Simulation summary

Crystal & Symmetry & Case & experimental value & Functional & Remark & Result \\
\hline
SnCo₄Sc₅ & P4/mmm & - & - & DFT-HSE06 & doubtful & spin polarisation near the Fermi level 15.08 %; largest spin moment on one atom 1.440 μB \\
MnCs₂Se₂ & Ibam & Se-site P, 1 out of 12 & - & r2SCAN50 & not the ground state & theoretical gap between filled and empty levels 3.740 eV; net spin moment of the cell 29 μB; largest spin moment on one atom 4.605 μB \\
HfZr4CN4 & I4mm & Nb substituting for Zr (site 3 of 4), 1 in 20 & - & DFT-r2SCAN & - & lattice constant a 3.247 Å; lattice constant c 22.98 Å; mean distance from the doped site to its 6 nearest neighbours 2.302 Å; change in volume per atom -0.452 % \\
SnZnS₃ & R3̄ & - & - & PBEsol+D3 & - & hole mass (harmonic mean over directions) 0.534 m_e \\
CaCdI4 & C2/m & - & - & PET-OMAD-S+D3(BJ) (machine-learned potential) & - & energy of formation -1.42 eV per atom \\
Mn₃Ge & Pm3̄n & - & Mn3Ge (hexagonal kagome, antiferromagnetic, P63/mmc): bulk modulus 65.9 GPa (single crystal, 300 K, resonant ultrasound spectroscopy) & DFT-r2SCAN & doubtful & bulk modulus 87 GPa \\
K3CoN6O12 & Fm-3 & neutral O vacancy, 44-atom cell & - & DD-RSH-CAM & - & theoretical widest gap near the Fermi level 5.422 eV; theoretical gap between filled and empty levels 5.422 eV \\
NaCsTe & P4/nmm & (100) facet, 13.1-Å-thick slab & - & DFT-PBEsol & - & theoretical smallest direct gap 1.845 eV \\
Sc5As4Se & Immm & (010) surface, 10.8 Å film & - & DFT-r2SCAN & - & work function 3.75 eV \\
In₂Zn₃Ge₃N₈ & Cmm2 & - & - & DFT-r2SCAN & - & lattice constant a 6.512 Å; lattice constant b 6.592 Å; lattice constant c 9.382 Å \\
BeP2 & P41212 & (001) surface, 4.2 Å film & - & HSEsol & doubtful: it includes the strain energy of another functional's geometry & surface energy 0.89 J/m² \\
Al₃CuRu₂ & P4/mmm & - & - & PBEsol+DMFT & - & largest lasting moment of a d shell in the paramagnet 0.043 μB; largest instantaneous moment of a d shell 1.355 μB; mass enhancement of the quasiparticles 1.082 \\
Zn₃MgO₄ & I4/mmm & (100) facet, 4.3-Å-thick slab & - & DFT-HSE06 & - & electron affinity 3.04 eV \\
SrO₄Cl₂ & Ccce & two-dimensional crystal, 2 layers thick & - & PBEsol+D3 & - & cleavage energy 0.37 J/m² \\
Ni₃La₄O₈ & Fmmm & O-site P (site 1 of 3), 1 out of 16 & - & HISS & doubtful: the cells may be in different spin or electronic states, so their differences needn't come from the stated change & net spin moment of the cell 3 μB \\
Pt6PdAl & P4/mmm & neutral Al vacancy, 32-atom cell, from the pure elements & - & MS-B86bl & doubtful & defect formation energy 3.75 eV \\
wurtzite MnTe & P6₃mc & (112̄0) facet, 4.4-Å-thick slab & - & DFT-r2SCAN & not the ground state & largest spin moment on one atom 4.479 μB \\
Ca2Pd4Ga3Sn & P-4m2 & neutral Sn-on-Pd antisite (site 2 of 3), 30-atom cell, from the pure elements & - & PET-OMat-S (machine-learned potential) & - & defect formation energy 1.17 eV \\
C14 Laves phase ScTc2 & P63/mmc & (10-10) surface, 9.0 Å film & bulk ScTc2 (P63/mmc): band gap 0 eV (a metal, no gap) & DFT-HSE06 & - & theoretical band gap 0.00 eV \\
In₃S₄ & P1̄ & neutral S vacancy defect (4-fold site), supercell of 35 atoms, under indium-rich conditions & - & r2SCAN+D3(BJ) & - & defect formation energy 0.61 eV \\
MnAl & P4/mmm & - & - & PBEsol+DMFT & - & largest lasting moment of a d shell in the paramagnet 2.251 μB; largest instantaneous moment of a d shell 2.753 μB \\
KIO₂F₂ & Pca2₁ & - & formation enthalpy -1.514 eV/atom (298 K, solution calorimetry) & mBEEF & doubtful: it includes the strain energy of another functional's geometry & energy of formation -1.69 eV per atom \\
ZrHf₃S₄Se₄ & P2/m & neutral Hf vacancy defect (site 2 of 3), 24-atom host supercell, chemical potentials taken from the elemental phases & - & TM & doubtful: it includes the strain energy of another functional's geometry & defect formation energy 6.61 eV \\
γ′-GaSe & - & two-dimensional crystal, 1L & - & r2SCAN+D3(BJ) & - & cleavage energy 0.26 J/m² \\
CuRhScSi₂ & I4̄m2 & (100) facet, 3.8-Å-thick slab & - & SOGGA & - & work function 4.37 eV \\
ZrTa2MoS8 & Pmm2 & - & - & r2SCAN+rVV10 & - & volume 20.0 Å³ per atom \\
CuUPO & P4/nmm & - & ordered moment 2.42 μB (for U, 2 K, neutron powder diffraction) & MS-PBEl & - & density of states within about 0.2 eV of the Fermi level 1.145 states/eV per atom; spin polarisation near the Fermi level 95.27 %; largest spin moment on one atom 1.974 μB \\
Sn₄Ir₃RhBa₂ & P4̄m2 & neutral Ba vacancy defect, 30-atom host supercell, chemical potentials taken from the elemental phases & - & DFT-PBEsol & - & defect formation energy 3.57 eV \\
LaScP & I4/mmm & Y substituting for Sc, 1 in 10 & - & DFT-r2SCAN & - & lattice constant a 4.257 Å; lattice constant c 15.85 Å; mean distance from the doped site to its 8 nearest neighbours 2.979 Å; change in volume per atom 1.079 % \\
tetragonal WO₃ & P4/ncc & W-site Pt, 1 out of 8 & - & DFT-r2SCAN & - & mean distance from the doped site to its 5 nearest neighbours 1.901 Å \\
Ga₂Ni₅Si & I4/mmm & (100) facet, 3.6-Å-thick slab & - & DFT-PBEsol & - & work function 4.69 eV \\
ZnCoZr & P6̄2m & (101̄0) facet, 11.7-Å-thick slab & - & rVV10 & - & density of states within about 0.2 eV of the Fermi level 0.818 states/eV per atom \\